Calculated properties

Crystal	Symmetry	System	Theory	Remark	Result	observed
ScSe5	Cmcm	2D slab, 2 monolayers	vdW-DF3-opt2	doubtful	electronic DOS in a window of about ±0.2 eV centered on the Fermi energy 0.343 states/eV per atom	-
Sr2Ta5O9	P4/mmm	neutral vacancy on the Ta sublattice (V_Ta) (6-fold site), simulation box of 32 atoms	r2SCAN	-	average nearest-neighbor outward relaxation at the defect site 0.120 angstrom; largest displacement magnitude among host-lattice atoms 0.510 angstrom	-
In8Se	-	(100) thin film, about 11 Å thick, with iron in place of the outermost indium	HSE06	doubtful	workfunction 4.2 eV	-
TiNi7	Fm-3m	-	r2SCAN	-	electronic DOS in a window of about ±0.4 eV centered on the Fermi energy 0.952 states/eV per atom; spin polarization ratio near the Fermi energy -64.33 %; maximum spin magnetic moment on a single atom 0.975 Bohr magnetons	-
La6CSb2(111) slab	Fm-3m	17.3 Å slab	HSE06	-	computed band gap E_g 0.0 eV	-
PbCdSn2Te4(010) slab	C2/m	11.1 Å slab	rev-vdW-DF2	-	conduction band minimum below the vacuum level 4.2 eV	-
CoPdSi	P4/nmm	(100) surface, 7.0 Å film	r2SCAN	-	electronic DOS in a window of about ±0.2 eV centered on the Fermi energy 0.748 states/eV per atom	-
Ag (silver)	-	Pt at a substitutional site (Pt_Ag), 12.5% Pt substitution	r2SCAN+rVV10	-	electronic DOS in a window of about ±0.4 eV centered on the Fermi energy 0.246 states/eV per atom	-
CuAu-ordered copper indium sulfide	-	Co replacing In (Co_In), site fraction 1/8	BEEF-vdW	doubtful: the moment doesn't fit the electron count, so bands are partly filled on this k-mesh	M_tot per cell 2.888 Bohr magnetons; maximum spin magnetic moment on a single atom 2.132 Bohr magnetons	-
V4Pd(100) slab	Fmmm	6.1 Å slab	WC	-	workfunction 3.5 eV	-
ZnTe (zinc telluride)	P6422	-	HISS	-	computed maximum gap around the Fermi energy 1.740 eV; computed HOMO-LUMO gap 1.740 eV	ZnTe (F-43m): band gap 2.26 eV
Heusler Co2MnGa	-	W replacing Mn (W_Mn), site fraction 1/8	r2SCAN	-	energy of substitution 0.0 eV	-
Ti2Co3Al3	P4mm	Zn replacing Al (Zn_Al) (12-fold site), site fraction 1/12	r2SCAN	-	energy of substitution 0.4 eV	-
CaGa3Al	I4mm	(100) surface, 10.8 Å film	LDA+SOC	doubtful: it includes the strain energy of another functional's geometry	surface energy γ 0.9 J/m2	-
CoNi2Cu2Al5(110) slab	P4mm	8.2 Å slab	LDA	-	computed band gap E_g 0.0 eV	-
KRuO3	R-3m	Fe replacing Ru (Fe_Ru), site fraction 1/8	HSE06	-	electronic DOS in a window of about ±0.4 eV centered on the Fermi energy 0.070 states/eV per atom; spin polarization ratio near the Fermi energy -70.91 %; M_tot per cell 2 Bohr magnetons; maximum spin magnetic moment on a single atom 1.777 Bohr magnetons	-